compound  space group  experiment  theory  remark  result
BaAuO2  C2/m  -  hybrid DFT (HSE06)  -  calculated lowest direct bandgap 2.98 eV; calculated E_g (with SOC) 2.75 eV
α-zinc orthovanadate  -  band gap = 2.96 eV (powder, UV-vis absorption edge with integrating sphere)  DFT (r2SCAN)  -  calculated lowest direct bandgap 3.12 eV
LaCuW2O8  P-1  -  DFT (r2SCAN)  -  calculated lowest direct bandgap 1.56 eV
Ca2In2S5  P-3m1  -  hybrid DFT (HSE06)  -  calculated lowest direct bandgap 1.67 eV; calculated E_g (with SOC) 1.64 eV
MgVO3  Cmcm  -  r2SCAN+U  -  calculated lowest direct bandgap 2.53 eV
Ca2HfF8  C2/m  -  r2SCAN+rVV10  -  calculated lowest direct bandgap 7.43 eV
PdV2O6  C2/c  -  r2SCAN+U+rVV10  -  calculated lowest direct bandgap 0.71 eV
InAlP2  P-4m2  Al0.5In0.5P (alloy, F-43m): smallest direct gap = 2.61 eV (film, 6e+17 carriers per cm³, p-type cladding layer in laser structure, photoreflectance); In0.5Al0.5P (zincblende random alloy, F-43m): smallest direct gap = 2.6 eV (film, low-temperature optical absorption)  hybrid DFT (HSE06)  -  calculated lowest direct bandgap 2.47 eV; calculated E_g (with SOC) 2.21 eV
La3GdO6  Ia-3  -  hybrid DFT (HSE06)  -  calculated lowest direct bandgap 4.64 eV
Pr2Ti3O8I2  Pbcn  -  hybrid DFT (HSE06)  4f levels left out  calculated lowest direct bandgap 3.15 eV; calculated E_g (with SOC) 2.97 eV
GaAl3As4  I-42m  Ga0.25Al0.75As (alloy, F-43m): smallest direct gap = 2.42 eV (300 K, Schottky barrier photoresponse)  hybrid DFT (HSE06)  -  calculated lowest direct bandgap 2.08 eV
HgAu2SnTe3S  Cm  -  hybrid DFT (HSE06)  -  calculated lowest direct bandgap 0.48 eV
La2O2(SO4)  C2/c  band gap = 5.3 eV (monoclinic), density = 5.58 g/cm³ (X-ray density)  hybrid DFT (HSE06)  -  calculated lowest direct bandgap 7.01 eV; calculated E_g (with SOC) 6.88 eV; crystallographic density D_x 5.44 g cm⁻³; E_hull (compound itself excluded from the hull) -100 meV/atom
scheelite-type yttrium arsenate  -  -  r2SCAN+rVV10  -  calculated lowest direct bandgap 4.92 eV
AgMg2InS4  Cm  -  DFT (r2SCAN)  -  calculated lowest direct bandgap 1.07 eV
Ba2InSbTe5  Pnma  Ba2InSbTe5 (orthorhombic): density = 6 g/cm³ (153 K, calculated from X-ray cell)  r2SCANh  -  calculated lowest direct bandgap 1.53 eV; calculated E_g (with SOC) 1.31 eV; crystallographic density D_x 5.74 g cm⁻³; E_hull (compound itself excluded from the hull) -4 meV/atom
Ga4GeSb2Te  I-42m  -  hybrid DFT (HSE06)  -  calculated lowest direct bandgap 0.83 eV
Sc2SnTe4  Pnma  -  hybrid DFT (HSE06)  -  calculated lowest direct bandgap 1.30 eV; calculated E_g (with SOC) 0.89 eV
NaInTe2  Ibam  -  r2SCANh  -  calculated lowest direct bandgap 1.80 eV; calculated E_g (with SOC) 1.54 eV; crystallographic density D_x 5.08 g cm⁻³; E_hull (compound itself excluded from the hull) 9 meV/atom
Sr5Au2O8  I4/mmm  -  hybrid DFT (HSE06)  -  calculated lowest direct bandgap 2.97 eV; calculated E_g (with SOC) 2.95 eV
CdHfCl6  P-31c  -  hybrid DFT (HSE06)  -  calculated lowest direct bandgap 5.07 eV
Nb9VO25  I-4  -  hybrid DFT (HSE06)  -  calculated lowest direct bandgap 3.72 eV
Sr2MnSn2O8  C2/m  -  hybrid DFT (HSE06)  -  calculated lowest direct bandgap 4.36 eV
Y5Nb2O12  C2/m  -  hybrid DFT (HSE06)  -  calculated lowest direct bandgap 1.73 eV